Computed values

r2SCAN+rVV10 run on Ba₄Pt [Pm3̄m], (001) plane strained biaxially by +0.75% finished: volume per atom = 51.0 A^3/atom
rVV10 run on C₁₀H₁₅N₃S₈ [P1] finished: volume per atom = 12.7 A^3/atom
SOGGA run on TiRu7 [Fm-3m] finished: volume per atom = 13.4 A^3/atom
MS-B86bl run on FeCo₂Ni₉ [P4/mmm], at a pressure of 4 GPa finished: volume per atom = 10.5 A^3/atom
DFT (PBEsol) run on OsCuO3 [R-3] finished: volume per atom = 10.3 A^3/atom
PBEsol+D3(BJ) run on Cs₃NaSe₄ [Immm] finished: volume per atom = 36.4 A^3/atom
hybrid DFT (HSE06) run on VO₂ [C2/m] finished: volume per atom = 10.3 A^3/atom [lab value: VO2 (P21/c): volume 9.84 Å³/atom (diffraction)]
DFT (PBEsol) run on GdSnO [P4/nmm] finished: volume per atom = 20.2 A^3/atom
vdW-DF3-opt2 run on In₂PSb [P4̄m2], at a pressure of 6 GPa finished: volume per atom = 22.5 A^3/atom
DFT (r2SCAN) run on ScInGaAlAs4 [Pm], at 1 GPa finished: volume per atom = 25.2 A^3/atom
DFT (r2SCAN) run on TaGe₂ [Pnma] finished: volume per atom = 16.8 A^3/atom [lab value: TaGe2 (P6222): volume 15.79 Å³/atom (diffraction)]
DFT (PBEsol) run on Cs₂TaOBr₅ [I4mm] finished: volume per atom = 33.2 A^3/atom
PET-OMAD-S+D3(BJ) (machine-learned potential) run on SnF₄ [C2/c] finished: volume per atom = 11.0 A^3/atom [lab value: SnF4 (I4/mmm): volume 13.01 Å³/atom (diffraction)]
hybrid DFT (HSE06) run on Sr2Pt6Si [C2/m], -1.5% uniaxial strain along [100] finished: volume per atom = 18.4 A^3/atom
PET-MAD-S 1.6 (machine-learned potential) run on Pb4SSe2Te [Fmmm] finished: volume per atom = 30.4 A^3/atom
DFT (PBEsol) run on In₂PAs [Pm] finished: volume per atom = 26.8 A^3/atom
SCAN+rVV10 run on ReB₃ [R3̄m], (0001) plane strained biaxially by -3% finished: volume per atom = 8.7 A^3/atom
BEEF-vdW run on Ta5Al [C2/m] finished: volume per atom = 18.0 A^3/atom
DFT (PBEsol) run on Cr3S4 [R-3], at 8 GPa finished: volume per atom = 14.3 A^3/atom [lab value: Cr3S4 (C2/m) at ambient pressure: volume 15.71 Å³/atom (diffraction)]
PET-MAD-S 1.6 (machine-learned potential) run on Sr₂MgPd₄Sb₃ [P4̄m2], (100) plane strained biaxially by +3.6% finished: volume per atom = 23.6 A^3/atom
SevenNet-0 (machine-learned potential) run on SrCd₅Bi₄ [P3̄m1] finished: volume per atom = 32.2 A^3/atom
hybrid DFT (HSE06) run on Fe3Al4 [I4/mmm] finished: volume per atom = 13.6 A^3/atom
PET-OMat-S (machine-learned potential) run on Ca₂Pt₂Al [Immm], uniaxial [001] strain of -0.75% finished: volume per atom = 21.6 A^3/atom
DFT (r2SCAN) run on InAl₂NAs₂ [P3m1] finished: volume per atom = 20.0 A^3/atom
PET-OMAD-S (machine-learned potential) run on CdHgZn₆Te₈ [Cm], uniaxial [010] strain of +1.5% finished: volume per atom = 29.7 A^3/atom
SevenNet-l3i5 (machine-learned potential) run on SrCu2GeSe4 [I-42m] finished: volume per atom = 24.2 A^3/atom
DFT (r2SCAN) run on KHI₂ [R3̄m] finished: volume per atom = 46.0 A^3/atom
DFT (r2SCAN) run on CuAgBiF₈ [Cm], uniaxial [100] strain of -0.75% finished: volume per atom = 14.5 A^3/atom
HSE12s run on Co₂B [I4/mcm], at a pressure of 2.5 GPa (remark: doubtful: the cell isn't fully relaxed) finished: volume per atom = 9.2 A^3/atom [lab value: Co2B (I4/mcm) at ambient pressure: volume 8.85 Å³/atom (diffraction)]
DFT (PBEsol) run on Mo₈Cr [I4/mmm], (001) plane strained biaxially by +2% finished: volume per atom = 15.3 A^3/atom
hybrid DFT (HSE06) run on Ca4Zr4O11 [Amm2] finished: volume per atom = 13.9 A^3/atom
PET-OMAD-S+D3(BJ) (machine-learned potential) run on Mg₂HfZrN₄ [P2/m] finished: volume per atom = 10.9 A^3/atom